DFT results

Q: What does r²SCAN+U+rVV10 give for H3 Mn1 O4 Tl1 (space group #1)?
A: The volume per atom is 10.8 Å³/atom.

Task: estimate the r2SCAN meta-GGA result for In2 Li1 Na1 Sn2 (space group #115).
Answer: net magnetic moment μ 0.00 Bohr magnetons per atom

Task: estimate the r²SCAN+rVV10 result for Br1 Hg2 O1 (space group #15).
Answer: net magnetic moment μ 0.00 Bohr magnetons per atom

Q: What does r2SCAN meta-GGA give for KAlS2 (space group P212121)?
A: The net magnetic moment μ is 0.00 Bohr magnetons per atom.

Q: What does DFT (PBE) give for N2 Te1 Th2 (space group #139)?
A: The crystallographic density Dx is 9.27 g/cm3, the E_compound − E_competing phases is -340 meV atom⁻¹ and the energy of cohesion is 6.92 eV atom⁻¹.
In experiments on it, the density is 9.44 g/cm³ ((Na0.25Bi0.75)2O2Cl type, X-ray density).

Q: What does r2SCAN meta-GGA give for Ta2WC2 (space group I4/mmm)?
A: The incompressibility is 310 GPa.

Q: What does r2SCAN meta-GGA give for wurtzite aluminum phosphide (space group #186)?
A: The high-frequency dielectric constant ε∞ (r2SCAN) is 7.37.
As measured, AlP (zinc-blende, F-43m) has an electronic permittivity of 7.5.

Task: estimate the r²SCAN+rVV10 result for B1 Cs1 H4 O4 (space group #5).
Answer: E_form -1.64 eV atom⁻¹

Task: estimate the r2SCAN meta-GGA result for Cs1 Mn4 Na1 P4 (space group #123).
Answer: crystallographic density Dx 4.05 g/cm3, E_compound − E_competing phases -3 meV atom⁻¹, energy of cohesion 3.49 eV atom⁻¹ and density of states at the Fermi level 0.20 per eV per atom

Q: What does r2SCAN meta-GGA give for Al1 Os2 V1 (space group #123)?
A: The crystallographic density Dx is 14.12 g/cm3, the E_compound − E_competing phases is 59 meV atom⁻¹, the energy of cohesion is 6.64 eV atom⁻¹ and the density of states at the Fermi level is 0.30 per eV per atom.

Task: estimate the r2SCAN meta-GGA result for Hf1 Li2 N2 (space group #164).
Answer: shear modulus G 129 GPa and Young's modulus 298 GPa

Task: estimate the r2SCAN meta-GGA result for Cd1 Os1 Sc2 (space group #225).
Answer: net magnetic moment μ 0.00 Bohr magnetons per atom

Q: What does r2SCAN meta-GGA give for Heusler ScPt₂In?
A: The incompressibility is 158 GPa.

Task: estimate the r²SCAN+U+rVV10 result for Br6 Tc1 V1 (space group #84).
Answer: maximum spin polarization of the current over all directions 0.0 %, largest altermagnetic band splitting 0.00 eV, average altermagnetic spin splitting 0.000 eV and stabilization energy of the best altermagnetic state over the best non-altermagnetic state -1.4 meV per magnetic atom

Task: estimate the HSE06 hybrid DFT result for BaCrSi2O6 (space group I4/mmm).
Answer: calculated bandgap 4.18 eV

Task: estimate the r²SCAN+rVV10 result for Mn2BeAs2 (space group P42/nmc).
Answer: crystallographic density Dx 5.05 g/cm3, E_compound − E_competing phases 103 meV atom⁻¹ and energy of cohesion 3.66 eV atom⁻¹

Q: What does r²SCAN+U give for F6 Fe2 Rb1 (space group #74)?
A: The max. atomic moment is 4.06 Bohr magnetons, the volume magnetization μ0M is 0.00 T and the lowest energy among non-FM spin configurations, referenced to FM is -40 meV per magnetic atom.

Task: estimate the DFT (PBE) result for Cu7 S9 Sb2 (space group #5).
Answer: E_form -0.23 eV atom⁻¹

Task: estimate the r²SCAN+U result for Cd1 Cr1 F5 K1 (space group #47).
Answer: net magnetic moment μ 0.00 Bohr magnetons per atom

Task: estimate the DFT (PBE) result for MnPt2B (space group C2/m).
Answer: volume per atom 13.3 Å³/atom

Task: estimate the r2SCAN meta-GGA result for OsBe2 (space group P-62m).
Answer: calculated bandgap 0.00 eV
Experimentally, OsBe2 (P63/mmc) has a band gap of 0 eV (a metal, no gap).

Task: estimate the r2SCAN meta-GGA result for Gd2 Os9 Ta9 (space group #87).
Answer: net magnetic moment μ 0.68 Bohr magnetons per atom

Q: What does HSEsol give for Al1 B1 S3 (space group #9)?
A: The net magnetic moment μ is 0.00 Bohr magnetons per atom.

Task: estimate the DFT (PBEsol) result for K4 O3 Pb1 (space group #9).
Answer: volume per atom 21.9 Å³/atom
Measurements on K4 O3 Pb1 (Pbca) find a volume of 21.81 Å³/atom (diffraction).